| Compound | Space group | Case | observed | Theory | Remark | Magnetization M [μB/atom] |
|---|---|---|---|---|---|---|
| Co9AgCu2 | P-1 | - | - | GGA-PBEsol | - | 1.24 |
| CaCu5-type lanthanum pentanickel | - | - | - | GGA-PBEsol | - | 0.21 |
| hexagonal PbZnCe | P63/mmc, hexagonal | - | - | HSE06 hybrid DFT | - | 0.38 |
| AcRuCoO6 | P-31m | - | - | GGA-PBEsol | - | 0.11 |
| hexagonal Co7Mo | P-6m2, hexagonal | - | - | GGA-PBEsol | - | 0.85 |
| trigonal CrCoCu2O4 | P-3m1, trigonal | spiral magnetic structure, 120° turn angle | - | LDA+U | - | 0.00 |
| URhGa | P-62m | - | saturation moment per atom 0.3667 μB (hexagonal ZrNiAl-type, single crystal, 2 K, SQUID magnetometry) | r2SCAN meta-GGA | - | 0.73 |
| tetragonal MnLiAs | P4/nmm, tetragonal | - | - | GGA-PBEsol | - | 0.00 |
| trigonal VInBaF6 | P3m1, trigonal | ferromagnetic alignment | - | HSE06 hybrid DFT | - | 0.22 |
| CoPt3 | C2/m | spins up-down-up-down | Co0.25Pt0.75 (Pm-3m): saturation moment per atom 0.7 μB | AM05 | - | 0.00 |
| tetragonal MnK2CsS4 | I-42m, tetragonal | - | - | GGA-PBEsol | - | 0.25 |
| monoclinic vanadium oxydichloride | C2/m, monoclinic | in the NbOCl2 lattice | - | rev-vdW-DF2 | - | 0.25 |
| tetragonal Ir6MnTa | P4/mmm, tetragonal | ferromagnetic alignment | - | GGA-PBEsol | - | 0.34 |
| orthorhombic Ni6CrW | Pmm2, orthorhombic | -2% uniaxial strain parallel to [010] | - | GGA-PBEsol | - | 0.00 |
| monoclinic Co8Fe2Nb | C2/m, monoclinic | - | - | HSE06 hybrid DFT | - | 1.81 |
| monoclinic GdO2 | C2/m, monoclinic | - | - | GGA-PBEsol | - | 2.33 |
| orthorhombic vanadium monotelluride | Cmcm, orthorhombic | (001) plane strained biaxially by +2% | - | PBEsol+U | - | 0.00 |
| cubic iron(III) fluoride | Pm-3m, cubic | ferromagnetic alignment | - | OFR2 | - | 1.25 |
| HfFeIr2 | P4/mmm | - | - | r2SCAN meta-GGA | doubtful: it relaxed to a cell whose proportions differ from the given one's by over 8% | 0.92 |
| VZnGa | P63/mmc | - | - | r2SCAN meta-GGA | - | 0.55 |
| D019 GaFe3 | - | ↑↑↓ spin order | - | r2SCAN meta-GGA | - | 0.53 |
| NpSn3 | P4/mmm | +1% biaxial strain in the (100) plane | - | r2SCAN meta-GGA | - | 0.00 |
| orthorhombic RhCoFeV | Pmmm, orthorhombic | - | - | DFT-LDA | - | 0.23 |
| tetragonal rubidium manganese trichloride | P4/mbm, tetragonal | ferromagnetic alignment | - | DFT-LDA | - | 1.00 |